Calculated properties

When carbon ditelluride in P4₂/mnm, no. 136 (at 0.5 GPa) is calculated with HSE06+D3, the calculated minimum direct band gap is 2.134 eV.

We ran HSE06 hybrid DFT on ordered In₀.₇₅Ga₀.₂₅P₀.₇₅Sb₀.₂₅ in Cm, no. 8 (-1.5% uniaxial strain along [010]) and found that its calculated minimum direct band gap is 0.184 eV.

Experimentally, Cu3AsS4 (I-42m) at ambient pressure has a band gap of 1.2 eV. When luzonite Cu₃AsS₄ (at 6 GPa) is calculated with HSE06 hybrid DFT, the calculated minimum direct band gap is 1.164 eV.

When Ba3SnHf2O9 in P4/mmm (at 1.5 GPa) is calculated with WC, the calculated minimum direct band gap is 2.913 eV.

We ran CAM-B3LYP on SrTiN2O8 in C2/c and found that its calculated minimum direct band gap is 6.981 eV.

We ran HSE06 hybrid DFT on monoclinic AgCNS (-1% biaxial strain in the (100) plane) and found that its calculated minimum direct band gap is 3.805 eV.

Experimentally, N2 (Pa-3) has an optical gap of 8.5 eV (film, 6 K, VUV absorption). When N in R-3c is calculated with DD-RSH-CAM, the calculated minimum direct band gap is 15.02 eV.

We ran GW (G0W0@r2SCAN) on teepleite (Na₂H₄BO₄Cl) and found that its calculated minimum direct band gap is 8.005 eV.

Experiment gives unstrained CaTiO3 (orthorhombic perovskite, Pnma) a smallest direct gap of 3.5 eV (Gamma-Gamma, approximate). We ran r2SCAN0 on tetragonal calcium titanate (+2.25% shear strain between [100] and [001]) and found that its calculated minimum direct band gap is 4.909 eV.

We ran HSE06 hybrid DFT on Ba₅Sb₂OSe in P4/mmm, no. 123 (on the lattice of Ba5Bi2OSe) and found that its calculated minimum direct band gap is 1.199 eV and its median photon energy of the optical transitions is 4.308 eV.

We ran HSEsol on C8H6N2O2S4 in P-1 (at 6 GPa) and found that its calculated minimum direct band gap is 1.302 eV and its harmonic mean of the directional hole effective masses is 0.405 m0.

We ran HSE06 hybrid DFT on K₂ZrBr₅Cl in I4mm, no. 107 and found that its calculated minimum direct band gap is 3.903 eV.